Calculated properties

| Formula | Space group | Case | Functional | Remark | Result | experimental value |
|---|---|---|---|---|---|---|
| Pb5Sn2Te7 | Immm | Immm order with 43% unlike pairs | HSE06 | doubtful: it includes the strain energy of another functional's geometry | energy measured from that of the Immm ordering with an unlike-pair fraction of 48% 0.180 meV atom⁻¹ | - |
| tetragonal PtCu$_{3}$ | P4/nmm, No. 129 | -1.2% (001) biaxial strain | LDA | - | near-Fermi-level density of states (DOS, window half-width ≈ 0.2 eV) 0.509 states/eV per atom | - |
| Ba2CaMoO6 | I4/m | - | PBEsol | - | atomic volume 14.5 Å³ per atom | Ba2CaMoO6 (Fm-3m): volume 14.71 Å³/atom (diffraction) |
| rhombohedral VCo$_{5}$Al$_{2}$ | R$\bar{3}$m, No. 166 | - | PBEsol | doubtful | near-Fermi-level density of states (DOS, window half-width ≈ 0.2 eV) 0.901 states/eV per atom; spin polarisation of the electronic states near the Fermi level -32.77 %; maximum atom-resolved spin moment 1.579 μB | - |
| monoclinic HgSnGePAs | Pm, No. 6 | - | r²SCAN+rVV10 | - | near-Fermi-level density of states (DOS, window half-width ≈ 0.2 eV) 0.046 states/eV per atom | - |
| tetragonal Au$_{2}$CuIn | I4/mmm, No. 139 | - | PET-OMAD-S (machine-learned potential) | - | lowest optical-branch frequency at the BZ center (negative for an imaginary mode) 53.98 1/cm | - |
| C5FeS5 | C2/c | - | TPSSh | - | calculated E$_{gap}$ 2.66 eV | - |
| Pd3Sn | Fm-3m | on the lattice of Ni3Sn | PBEsol+DMFT | - | largest long-lived d-shell local moment in the paramagnetic state 0.010 μB; maximum short-time (τ = 0) d-shell moment 0.617 μB; mass enhancement m*/m 1.005 | - |
| tetragonal CaTiPb$_{2}$O$_{6}$ | P4mm, No. 99 | ε$_{biax}$ = +1.5% in the (001) plane, all other strains zero | PBEsol | - | calculated E$_{gap}$ 0.43 eV | - |
| triclinic C$_{20}$H$_{10}$N$_{4}$O$_{2}$ | P$\bar{1}$, No. 2 | at p = 4 GPa | r²SCAN+D3(BJ) | - | a-axis lattice constant 3.428 Å; lattice constant b 6.306 Å; cell length c 14.29 Å; density 1.841 g cm⁻³; mean nearest-neighbor separation 1.168 Å; shortest H–X distance (X in the first shell) 1.033 Å | - |
| triclinic C$_{14}$H$_{16}$Cl$_{2}$N$_{2}$O$_{6}$ | P$\bar{1}$, No. 2 | at p = 1 GPa | r²SCAN+rVV10 | - | atomic volume 8.7 Å³ per atom | C14H16Cl2N2O6 (P-1) at ambient pressure: volume 9.91 Å³/atom (180 K, diffraction) |
| NaClF6 | R-3m | - | SevenNet-0 (machine-learned potential) | - | atomic volume 15.3 Å³ per atom | - |
| monoclinic Ag$_{3}$VF$_{7}$ | Cm, No. 8 | - | PBEsol | - | E$_{f}$ -1.76 eV per atom | - |
| MnCr2SiSe6 | R3 | - | HSE06 | - | atomic volume 20.5 Å³ per atom | - |
| tetragonal Mn$_{4}$Ni$_{5}$ | I4/m, No. 87 | - | PBEsol | - | near-Fermi-level density of states (DOS, window half-width ≈ 0.2 eV) 1.688 states/eV per atom; spin polarisation of the electronic states near the Fermi level 3.06 %; maximum atom-resolved spin moment 0.296 μB | - |
| IrSi | P21/c | - | WC | - | near-Fermi-level density of states (DOS, window half-width ≈ 0.2 eV) 0.107 states/eV per atom | - |